Simulation summary

Formula & Space group & Case & Theory & Atomic volume [Å^3/atom] & lab value \\
\hline
Gd4Cu2O & I4/mmm & - & DFT-r2SCAN & 22 & - \\
Ti2Fe & I4/mcm, No. 140 & - & DFT-r2SCAN & 15 & - \\
Rh2HfIn & Fm-3m & - & DFT-r2SCAN & 17 & - \\
Tl3Cd8In2Te5F11 & P-4m2 & - & r²SCAN+rVV10 & 22 & - \\
Ti9C7 & P-31m, No. 162 & - & DFT-r2SCAN & 11 & - \\
MgPd11P2 & P4/mmm, No. 123 & - & DFT-r2SCAN & 15 & - \\
HgGa2O4 & Fd-3m, No. 227 & - & r²SCAN+rVV10 & 12 & - \\
Zr2W3Al & Amm2 & - & DFT-r2SCAN & 18 & - \\
ZrSi2N4 & R-3m, No. 166 & - & DFT-r2SCAN & 11 & - \\
NbN & P-6m2, No. 187 & - & DFT-r2SCAN & 11 & NbN (Fm-3m): volume = 10.52 Å³/atom (diffraction) \\
antiperovskite Ca3SnO & Pm-3m, No. 221 & - & DFT-PBEsol & 22 & volume = 22.59 Å³/atom (diffraction) \\
Zr4InSi4 & Immm & - & DFT-r2SCAN & 18 & - \\
Zr2Ta2SiB6 & P-6m2, No. 187 & - & DFT-r2SCAN & 11 & - \\
Ti6IrGa & Pm-3, No. 200 & - & DFT-PBEsol & 15 & - \\
orthorhombic BeSiN2 & Pna2_1, No. 33 & - & DFT-r2SCAN & 8 & volume = 8.36 Å³/atom (diffraction) \\
Sc6CoTe2 & P-62m, No. 189 & - & DFT-r2SCAN & 22 & - \\
Hf2V2C3 & R-3m, No. 166 & - & DFT-r2SCAN & 12 & - \\
MgAl2Te2O10 & P4_2/mnm, No. 136 & - & DFT-r2SCAN & 10 & - \\
LaCuBeSi2S7 & P31 & - & DFT-r2SCAN & 21 & - \\
Ca4PbTi3O12 & P2_1/c, No. 14 & - & DFT-PBEsol & 12 & - \\
InGaTeO6 & P4_2nm, No. 102 & - & r²SCAN+rVV10 & 11 & - \\
Tl5Cd6Sn2Te5F11 & P-4m2, No. 115 & no spin & r²SCAN+rVV10 & 24 & - \\
TaCoSi & Pnma & - & DFT-PBEsol & 13 & - \\
Fe6Be2N & Fm-3m & - & DFT-r2SCAN & 11 & - \\
ordered BeTe0.5Se0.5 & I-42d, No. 122 & - & DFT-r2SCAN & 20 & - \\
SrSi4N6 & Cm, No. 8 & - & DFT-r2SCAN & 12 & - \\
YSc2Hf6Al3 & P4/mmm, No. 123 & - & DFT-r2SCAN & 21 & - \\
LuScO3 & R3c, No. 161 & - & DFT-r2SCAN & 13 & - \\
Ta6CN2 & P-31m & - & r²SCAN+rVV10 & 13 & - \\
Ti2Ta5V2Ge3C6 & P6_3/mmc, No. 194 & - & DFT-r2SCAN & 12 & - \\
ZrNi2Be3 & Cmmm & - & DFT-r2SCAN & 11 & - \\
BiMgZnInO6 & Pna21 & - & DFT-r2SCAN & 12 & - \\